{"formula": "WC-type MoP", "case": "+1% (11-20) biaxial strain", "xc": "MS1", "electronic DOS in a window of about ±0.2 eV centered on the Fermi energy [states/eV per atom]": 0.373, "average v_F [10⁵ m/s]": 6.403, "energy difference ΔE with respect to the unstrained lattice [meV/atom]": 4.081, "average of the two in-plane principal stresses (tension taken as positive) [GPa]": 4.749}
{"formula": "Sc2SeTe2", "sg": "R-3m", "case": "+1.6% biaxial strain in the (0001) plane", "xc": "LDA", "electronic DOS in a window of about ±0.2 eV centered on the Fermi energy [states/eV per atom]": 0.106, "energy difference ΔE with respect to the unstrained lattice [meV/atom]": 3.572, "average of the two in-plane principal stresses (tension taken as positive) [GPa]": 1.503}
{"formula": "VNi5Cu2", "sg": "I4/mmm", "case": "+2.4% (001) biaxial strain", "xc": "r2SCAN", "electronic DOS in a window of about ±0.2 eV centered on the Fermi energy [states/eV per atom]": 0.603, "energy difference ΔE with respect to the unstrained lattice [meV/atom]": 6.924, "average of the two in-plane principal stresses (tension taken as positive) [GPa]": 4.110}
{"formula": "RhNiAl2", "sg": "Pmma", "xc": "PBEsol", "electronic DOS in a window of about ±0.2 eV centered on the Fermi energy [states/eV per atom]": 0.438}
{"formula": "TiGe2", "sg": "I4/mmm", "case": "on the lattice of MoGe2", "xc": "LDA", "electronic DOS in a window of about ±0.2 eV centered on the Fermi energy [states/eV per atom]": 0.853, "average v_F [10⁵ m/s]": 4.394}
{"formula": "Ta2Ru5Co", "sg": "P4/mmm", "case": "-3% biaxial strain in the (100) plane", "xc": "PBEsol", "electronic DOS in a window of about ±0.2 eV centered on the Fermi energy [states/eV per atom]": 1.084, "energy difference ΔE with respect to the unstrained lattice [meV/atom]": 31.71, "average of the two in-plane principal stresses (tension taken as positive) [GPa]": -12.26}
{"formula": "Rb2ZnCdAs2", "sg": "P-4m2", "xc": "PBEsol+D3(BJ)", "electronic DOS in a window of about ±0.2 eV centered on the Fermi energy [states/eV per atom]": 0.060}
{"formula": "SrCaNi2Al6", "sg": "Amm2", "xc": "r2SCAN", "electronic DOS in a window of about ±0.2 eV centered on the Fermi energy [states/eV per atom]": 0.470}
{"formula": "Rh2CoPtAl4", "sg": "R-3m", "case": "+2% biaxial strain in the (0001) plane, other dimensions held", "xc": "HISS", "electronic DOS in a window of about ±0.2 eV centered on the Fermi energy [states/eV per atom]": 0.144, "spin polarization near E_F [%]": 29.04, "largest on-site spin moment [μB]": 1.725}
{"formula": "Ti3CoPd2Ge3", "sg": "Amm2", "case": "-0.5% biaxial strain in the (001) plane", "xc": "PBEsol", "electronic DOS in a window of about ±0.2 eV centered on the Fermi energy [states/eV per atom]": 0.818, "energy difference ΔE with respect to the unstrained lattice [meV/atom]": 0.755, "average of the two in-plane principal stresses (tension taken as positive) [GPa]": -1.292}
{"formula": "Sc2S", "sg": "P6_3mc", "case": "under 2 GPa", "xc": "MS0", "electronic DOS in a window of about ±0.2 eV centered on the Fermi energy [states/eV per atom]": 0.885}
{"formula": "NaSnTe2", "sg": "I4/mcm", "xc": "HLE17", "electronic DOS in a window of about ±0.2 eV centered on the Fermi energy [states/eV per atom]": 0.305}
{"formula": "Heusler-type Mn3Si", "case": "+1% (001) biaxial strain", "xc": "LDA", "electronic DOS in a window of about ±0.2 eV centered on the Fermi energy [states/eV per atom]": 1.207, "average v_F [10⁵ m/s]": 1.703, "spin polarization near E_F [%]": 52.35, "largest on-site spin moment [μB]": 1.862, "expt.": "unstrained Mn3Si (Fm-3m): ordered moment 0.19 μB (single crystal, for Mn, single-crystal neutron diffraction)"}
{"formula": "La3Au2", "sg": "I4/mmm", "xc": "LDA", "electronic DOS in a window of about ±0.2 eV centered on the Fermi energy [states/eV per atom]": 0.946}
{"formula": "CrAl5", "sg": "P-62m", "xc": "SCAN+rVV10", "electronic DOS in a window of about ±0.2 eV centered on the Fermi energy [states/eV per atom]": 0.572, "spin polarization near E_F [%]": -43.17, "largest on-site spin moment [μB]": 2.308}
{"formula": "Sc5P4S", "sg": "I4/mmm", "case": "under 3 GPa", "xc": "r2SCAN", "electronic DOS in a window of about ±0.2 eV centered on the Fermi energy [states/eV per atom]": 0.187}